First-principles data

| Crystal | Space group | observed | Method | Remark | Result |
|---|---|---|---|---|---|
| La5Ir2Au2 | Cmce | - | DFT (r2SCAN) | - | 5d-projected electron count per Au site in the occupied bands 9.6; normalized first moment of the occupied Au 5d projected density of states about EF -5.02 eV |
| Rb3Sm2ErS6 | C2/m | - | r2SCAN+rVV10 | - | electron DOS effective mass 1.3 m_0; electron effective density of states (Nc) at room temperature 3.9e+19 cm⁻³; CB1–CB2 separation 0.39 eV; mh 0.89 m_0; m*_DOS,h 1.8 m_0; valence-band effective DOS at room temperature 5.9e+19 cm⁻³ |
| trigonal Sc3P2Te | P-3m1 | - | DFT (r2SCAN) | - | abs. cross section per particle volume (small sphere in water, 400–700 nm) 11 μm²/μm³; abs. cross section per particle volume (small sphere in water, 700–1350 nm) 8.1 μm²/μm³ |
| tetragonal Ta4NiP | I422 | - | DFT (r2SCAN) | - | principal component of the electric field gradient at the tantalum site -19.4 ×10²¹ V/m²; Ta quadrupolar asymmetry parameter ηQ 0.85; unsigned quadrupole coupling constant (QCC) of Ta 1488 MHz; highest pure quadrupole resonance frequency of tantalum 294 MHz; principal component of the electric field gradient at the nickel site 5.14 ×10²¹ V/m²; Ni quadrupolar asymmetry parameter ηQ 0.00 |
| LaY2MgO | P4/mmm | - | DFT (r2SCAN) | - | bare Drude plasma energy 3.52 eV; lowest plasmon frequency 7.99 eV; solar absorptivity of the opaque material 44 %; fraction of daylight transmitted by a 10-nm-thick film 25 %; width of the photon-energy range with hyperbolic dispersion 0.00 eV; avg. Im ε_inter for λ from 800 to 2500 nm 24 |
| SrBiPuO6 | P-31c | - | DFT (r2SCAN) | - | calculated smallest valence-to-conduction band separation at the same k-point 2.00 eV; calculated Eg^SOC 1.59 eV |
| orthorhombic Cu5Al | Amm2 | - | DFT (r2SCAN) | - | color coordinate L* 87; CIELAB a* 2; CIELAB b* 7; chroma C* 7 |
| orthorhombic SrLa5Zn6 | Cmmm | - | DFT (r2SCAN) | - | mean Bader atomic volume of strontium 20.5 Å³; mean Bader atomic volume of lanthanum 26.1 Å³; mean Bader atomic volume of zinc 28.5 Å³ |
| Sr2AuAl3 | Fmmm | - | DFT (r2SCAN) | - | D(EF) 0.55 per eV per atom |
| monoclinic RbKTl2Br4 | P2/m | - | r2SCAN+rVV10 | - | principal component of the electric field gradient at the rubidium site -0.39 ×10²¹ V/m²; Rb quadrupolar asymmetry parameter ηQ 0.96; unsigned quadrupole coupling constant (QCC) of Rb 1.26 MHz; highest pure quadrupole resonance frequency of rubidium 0.720 MHz; principal component of the electric field gradient at the potassium site 0.186 ×10²¹ V/m²; K quadrupolar asymmetry parameter ηQ 0.83 |
| orthorhombic KNiIrF6 | Imma | - | hybrid DFT (HSE06) | - | calculated energy band gap 3.99 eV |
| tetragonal Sr5Pb3 | I4/mcm | - | DFT (r2SCAN) | - | solar absorptivity of the opaque material 53 %; fraction of daylight transmitted by a 10-nm-thick film 20 %; width of the photon-energy range with hyperbolic dispersion 0.00 eV; avg. Im ε_inter for λ from 800 to 2500 nm 9.1 |
| trigonal Mg2Ti | P-3m1 | - | DFT (r2SCAN) | - | 3d-projected electron count per Ti site in the occupied bands 3.0; normalized first moment of the occupied Ti 3d projected density of states about EF -1.19 eV |
| orthorhombic Pr11Ni4In9 | Cmmm | - | DFT (r2SCAN) | - | PDOS(EF) of praseodymium 5d orbitals per eV per atom of Pr 0.77; PDOS(EF) of nickel 3d orbitals per eV per atom of Ni 0.31; PDOS(EF) of indium 5s orbitals per eV per atom of In 0.035; PDOS(EF) of indium 5p orbitals per eV per atom of In 0.35 |
| Ce2HfGeN5 | Cmc21 | - | DFT (r2SCAN) | - | distance between the nearest germanium and nitrogen atoms 1.87 Å; distance between the nearest hafnium and nitrogen atoms 2.10 Å; distance between the nearest cerium and nitrogen atoms 2.36 Å |
| trigonal Bi3SeCl7 | P3m1 | - | r2SCAN+rVV10 | - | energy separation ΔE to the next valence band 0.13 eV |
| monoclinic CaMgAg4 | C2/m | - | DFT (r2SCAN) | - | PDOS(EF) of calcium 3d orbitals per eV per atom of Ca 0.51; PDOS(EF) of silver 4d orbitals per eV per atom of Ag 0.027 |
| monoclinic Na3Sr2TaS6 | C2/m | - | hybrid DFT (HSE06) | - | calculated smallest valence-to-conduction band separation at the same k-point 2.65 eV; calculated Eg^SOC 2.46 eV; calculated lowest direct energy gap with spin–orbit effects 2.61 eV |
| monoclinic (NH4)3Al2(PO4)3 | C2/c | - | DFT (r2SCAN) | - | hole effective mass along the a axis 7.7 m_0; mh* (∥ b) 13 m_0 |
| orthorhombic Zr3Mn4Ge4 | Immm | - | DFT (r2SCAN) | metallic, and in good metals electrons carry most of the heat | ratio of bulk to shear moduli (K/G) 1.45; longitudinal acoustic velocity 5.46 km/s; transverse speed of sound 3.27 km/s; average elastic wave velocity vm 3.62 km/s; θ_Debye 422 K; κ_min 1.0 W/m·K |
| tetragonal U2Pd2Sn | P4/mbm | ordered moment = 1.89 μB (for U) | DFT (r2SCAN) | - | highest spin moment in any atom-centred sphere 2.35 μ_B; min E(other magnetic orders) − min E(altermagnetic orders) -37 meV per magnetic atom |
| triclinic PtAuF6 | P-1 | - | r2SCAN shifted to the HSE06 gap | - | refractive index extrapolated to infinite wavelength 1.93; high-frequency dielectric constant ε∞ 3.73; 589 nm refractive index 2.04; long-wavelength birefringence 0.163; birefringence Δn at 589 nm 0.224; energy at which direct absorption first reaches 1 per micrometre 2.77 eV |
| Hf2ZrIrCu2Al3 | Amm2 | - | DFT (r2SCAN) | metallic, and in good metals electrons carry most of the heat | ratio of bulk to shear moduli (K/G) 1.97; longitudinal acoustic velocity 5.16 km/s; transverse speed of sound 2.84 km/s; average elastic wave velocity vm 3.16 km/s; θ_Debye 369 K; κ_min 0.93 W/m·K |
| monoclinic LiLaIn2Br6 | P2_1/c | - | r2SCAN+rVV10 | - | atomic volume 31.7 Å³/atom |